First-principles data

With PBEsol, we obtain for delafossite CuInO2 (space group R-3m) (+2.25% biaxial strain in the (11-20) plane) (remark: without LO-TO splitting) a top optical phonon of 617 cm⁻¹. As measured, unstrained CuInO2 (3-layer polytype, R-3m) has a highest zone-centre phonon of 678 cm⁻¹ (powder, Raman).
Calculations on Ga$_{3}$Sn (space group Cm) with BLYP (remark: without LO-TO splitting) yield a top optical phonon of 180 cm⁻¹.
With SevenNet-0 (machine-learned potential), we obtain for LiRhSc$_{2}$ (space group Fm-3m) (remark: without LO-TO splitting) a top optical phonon of 326 cm⁻¹.
With MACE-MPA-0 (machine-learned potential), we obtain for SiO2 (space group P6222) (-1.5% biaxial strain in the (10-10) plane) (remark: without LO-TO splitting) a top optical phonon of 1184 cm⁻¹. As measured, unstrained SiO2 (rutile (stishovite), P42/mnm) has a highest zone-centre phonon of 967 cm⁻¹ (Raman scattering).
With r2SCAN, we obtain for B1 InN (under uniaxial strain of +1.5% in the [001] direction, other dimensions fixed) (remark: without LO-TO splitting) a top optical phonon of 288 cm⁻¹. As measured, InN (F-43m) has a highest zone-centre phonon of 457 cm⁻¹ (film, Raman scattering).
With PBE+D3(BJ), we obtain for 1T-RhTe2 (space group P-3m1) (remark: without LO-TO splitting) a top optical phonon of 197 cm⁻¹.
Calculations on W$_{4}$Se$_{5}$Te$_{3}$ (space group P3m1) with PET-MAD-S 1.6+D3(BJ) (machine-learned potential) (remark: without LO-TO splitting) yield a top optical phonon of 305 cm⁻¹.
Calculations on CuAu-type NaBi with PBE (remark: without LO-TO splitting) yield a top optical phonon of 164 cm⁻¹.